Computed values

Compound & Space group & System & experiment & Functional & Remark & Result \\
\hline
Mg2CoRhGa3 & Cm & 1 + 1 superlattice & - & r²SCAN & - & density 6.275 g/cm³; mean distance to the nearest neighbour 2.480 Å; lattice constant b 3.735 Å; β of the conventional cell 112.4 °; mean distance from Co to its 10 nearest neighbours 2.609 Å; mean distance from Rh to its 10 nearest neighbours 2.658 Å \\
MnCr & P4/nmm & 4:4 superlattice & - & r²SCAN & - & density 8.140 g/cm³; mean distance to the nearest neighbour 2.348 Å; lattice constant a 2.802 Å; lattice constant c 11.11 Å; mean distance from Cr to its 8 nearest neighbours 2.426 Å; mean distance from Mn to its 8 nearest neighbours 2.419 Å \\
Sc6Ru4FeCo & P4/mmm & 1 + 1 superlattice & - & PBEsol & - & density 7.010 g/cm³; mean distance to the nearest neighbour 2.714 Å; lattice constant a 3.149 Å; lattice constant c 18.85 Å; mean distance from Co to its 8 nearest neighbours 2.701 Å; mean distance from Fe to its 8 nearest neighbours 2.726 Å \\
HfTiCo2B6 & Amm2 & 1:1 superlattice & - & r²SCAN & - & density 7.864 g/cm³; mean distance to the nearest neighbour 1.940 Å; lattice constant a 3.053 Å; lattice constant b 3.215 Å; lattice constant c 17.60 Å; mean distance from Ti to its 12 nearest neighbours 2.390 Å \\
MgZnO2 & P4/mmm & 3 + 3 superlattice & - & PBEsol & - & density 5.293 g/cm³; mean distance to the nearest neighbour 2.107 Å; lattice constant a 2.999 Å; lattice constant c 12.73 Å; mean distance from Mg to its 6 nearest neighbours 2.115 Å; mean distance from Zn to its 6 nearest neighbours 2.127 Å \\
HfZrCuAgSn4 & Pm & 2:2 superlattice & - & r²SCAN & - & density 9.196 g/cm³; mean distance to the nearest neighbour 2.838 Å; lattice constant a 8.339 Å; lattice constant b 4.159 Å; lattice constant c 9.536 Å; β of the conventional cell 90.20 ° \\
CoNiPt2 & Pmmm & 3:3 superlattice & - & PBEsol & - & density 16.38 g/cm³; mean distance to the nearest neighbour 2.609 Å; lattice constant a 2.666 Å; lattice constant b 3.619 Å; lattice constant c 16.01 Å; mean distance from Ni to its 12 nearest neighbours 2.632 Å \\
AlN & F-43m & - & a = 4.38 Å (zincblende); AlN (P63mc): density 3.23 g/cm³ (298 K) & r²SCAN & - & density 3.269 g/cm³; mean distance to the nearest neighbour 1.891 Å; lattice constant a 4.367 Å; mean distance from Al to its 4 nearest neighbours 1.891 Å \\
Fe4Co2MnNi & Pmmm & 1:1 superlattice & - & PBEsol & doubtful & density 8.912 g/cm³; mean distance to the nearest neighbour 2.455 Å; lattice constant a 2.460 Å; lattice constant b 3.486 Å; lattice constant c 9.884 Å; mean distance from Ni to its 12 nearest neighbours 2.475 Å \\
NaLiPbGeBr3Cl3 & R3 & 2:2 superlattice & - & HSE06 & - & density 3.519 g/cm³; mean distance to the nearest neighbour 2.540 Å; lattice constant a 7.250 Å; lattice constant c 40.78 Å; mean distance from Cl to its 4 nearest neighbours 2.894 Å; mean distance from Br to its 4 nearest neighbours 2.977 Å \\
BaSiGe & P2/m & 1:1 superlattice & - & r²SCAN & - & density 4.925 g/cm³; mean distance to the nearest neighbour 2.756 Å; lattice constant a 5.395 Å; lattice constant b 4.139 Å; lattice constant c 7.188 Å; β of the conventional cell 90.01 ° \\
BaSrSb4 & Pm & 1:1 superlattice & - & r²SCAN & - & density 5.719 g/cm³; mean distance to the nearest neighbour 3.111 Å; lattice constant a 5.055 Å; lattice constant b 4.363 Å; lattice constant c 9.540 Å; β of the conventional cell 100.7 ° \\
TaVMo2Mn2Ge2 & P-4m2 & 2:2 superlattice & - & PBEsol & - & density 10.21 g/cm³; mean distance to the nearest neighbour 2.606 Å; lattice constant a 4.279 Å; lattice constant c 12.06 Å; mean distance from V to its 8 nearest neighbours 2.589 Å; mean distance from Ta to its 8 nearest neighbours 2.646 Å \\
NbVRu4Zn2 & P4/mmm & 1 + 1 superlattice & - & r²SCAN & - & density 10.08 g/cm³; mean distance to the nearest neighbour 2.622 Å; lattice constant a 3.074 Å; lattice constant c 11.84 Å; mean distance from V to its 8 nearest neighbours 2.599 Å; mean distance from Nb to its 8 nearest neighbours 2.665 Å \\
TiMoCN & P-3m1 & - & - & PBEsol & - & density 7.028 g/cm³; mean distance to the nearest neighbour 2.163 Å; lattice constant a 2.891 Å; lattice constant c 11.09 Å; mean distance from Ti to its 6 nearest neighbours 2.173 Å \\
TaMoVCrC2 & Pm & 1:1 superlattice & - & r²SCAN & - & density 9.554 g/cm³; mean distance to the nearest neighbour 2.038 Å; lattice constant a 4.638 Å; lattice constant b 2.963 Å; lattice constant c 5.119 Å; β of the conventional cell 93.89 ° \\
KRbTiCl5 & Pmm2 & 2:2 superlattice & - & r²SCAN & - & density 2.416 g/cm³; mean distance to the nearest neighbour 2.669 Å; lattice constant a 4.774 Å; lattice constant b 7.095 Å; lattice constant c 14.19 Å; mean distance from Rb to its 10 nearest neighbours 3.500 Å \\
MgCdAt4 & P2221 & 4 + 4 superlattice & - & HSE06 & - & density 5.559 g/cm³; mean distance to the nearest neighbour 2.869 Å; lattice constant a 6.891 Å; lattice constant b 24.58 Å; lattice constant c 6.889 Å; mean distance from Mg to its 4 nearest neighbours 2.844 Å \\
La2Pd2Ga4SiGe & Pmn21 & 2 + 2 superlattice & - & r²SCAN & doubtful: the cells may differ in a second way, such as a distortion that only some of them made, so their differences needn't come from the stated change & density 7.471 g/cm³; mean distance to the nearest neighbour 2.655 Å; lattice constant a 4.272 Å; lattice constant b 8.514 Å; lattice constant c 10.63 Å; mean distance from Si to its 5 nearest neighbours 2.513 Å \\
ZrTiAl6 & I4mm & 1:1 superlattice & - & r²SCAN & - & density 3.816 g/cm³; mean distance to the nearest neighbour 2.778 Å; lattice constant a 3.940 Å; lattice constant c 16.87 Å; mean distance from Zr to its 12 nearest neighbours 2.886 Å; mean distance from Ti to its 12 nearest neighbours 2.823 Å \\
1T-GeS2 & P-3m1 & - & GeS2 (phase not stated): density 3.01 g/cm³ & HSE06+D3 & - & density 3.778 g/cm³; mean distance to the nearest neighbour 2.389 Å; lattice constant a 3.394 Å; lattice constant c 6.025 Å; mean distance from Ge to its 6 nearest neighbours 2.389 Å \\
Ba2SnPbO6 & P4/mmm & 1:1 superlattice & - & r²SCAN & - & density 7.740 g/cm³; mean distance to the nearest neighbour 2.252 Å; lattice constant a 4.210 Å; lattice constant c 8.433 Å; mean distance from Sn to its 6 nearest neighbours 2.082 Å; mean distance from Pb to its 6 nearest neighbours 2.130 Å \\
Au2MnRhS4 & P2 & 1 + 1 superlattice & - & PBEsol & - & density 8.146 g/cm³; mean distance to the nearest neighbour 2.294 Å; lattice constant a 5.963 Å; lattice constant b 3.402 Å; lattice constant c 6.896 Å; β of the conventional cell 97.70 ° \\
1T-CrTe2 & - & - & a = 3.79, c = 6.1 Å (1T, quoted from earlier experiment) & rVV10 & - & density 6.346 g/cm³; mean distance to the nearest neighbour 2.727 Å; lattice constant a 3.875 Å; lattice constant c 6.182 Å; mean distance from Cr to its 6 nearest neighbours 2.727 Å \\
Nb2Mo5W5 & P2/c & 2 + 2 superlattice & - & r²SCAN & - & density 13.63 g/cm³; mean distance to the nearest neighbour 2.732 Å; lattice constant a 6.353 Å; lattice constant b 6.366 Å; lattice constant c 10.07 Å; β of the conventional cell 108.5 ° \\
Ir2TeSeF2 & P3m1 & 2:2 superlattice & - & HSE06+D3 & - & density 9.656 g/cm³; mean distance to the nearest neighbour 2.370 Å; lattice constant a 3.542 Å; lattice constant c 19.91 Å; mean distance from Se to its 3 nearest neighbours 2.379 Å; mean distance from Te to its 3 nearest neighbours 2.489 Å \\
Ta2NbW3 & R-3m & - & - & r²SCAN & - & density 15.84 g/cm³; mean distance to the nearest neighbour 2.797 Å; lattice constant a 5.285 Å; lattice constant c 13.08 Å; mean distance from W to its 6 nearest neighbours 2.649 Å \\
TaNbCo4 & F-43m & 1:1 superlattice & - & PBEsol & - & density 11.58 g/cm³; mean distance to the nearest neighbour 2.478 Å; lattice constant a 6.636 Å; mean distance from Ta to its 16 nearest neighbours 2.781 Å; mean distance from Nb to its 16 nearest neighbours 2.782 Å \\
Y2AlSn2 & Immm & - & - & r²SCAN & - & density 5.773 g/cm³; mean distance to the nearest neighbour 2.960 Å; lattice constant a 4.250 Å; lattice constant b 6.642 Å; lattice constant c 9.011 Å; mean distance from Al to its 8 nearest neighbours 3.074 Å \\
Ba2Mg4Au2ZnCd & P4mm & 2:2 superlattice & - & r²SCAN & - & density 5.940 g/cm³; mean distance to the nearest neighbour 2.959 Å; lattice constant a 4.556 Å; lattice constant c 25.41 Å; mean distance from Zn to its 5 nearest neighbours 2.856 Å; mean distance from Cd to its 5 nearest neighbours 2.978 Å \\
Y2Si3Ge3 & C2/m & 2 + 2 superlattice & - & r²SCAN & - & density 5.020 g/cm³; mean distance to the nearest neighbour 2.536 Å; lattice constant a 21.06 Å; lattice constant b 3.926 Å; lattice constant c 7.681 Å; β of the conventional cell 90.03 ° \\
YbPdPtPb & P4/mmm & 1:1 superlattice & - & r²SCAN & doubtful: two programs disagree under PBEsol & density 14.45 g/cm³; mean distance to the nearest neighbour 2.874 Å; lattice constant c 8.395 Å; mean distance from Pd to its 12 nearest neighbours 2.900 Å; mean distance from Pb to its 12 nearest neighbours 3.162 Å \\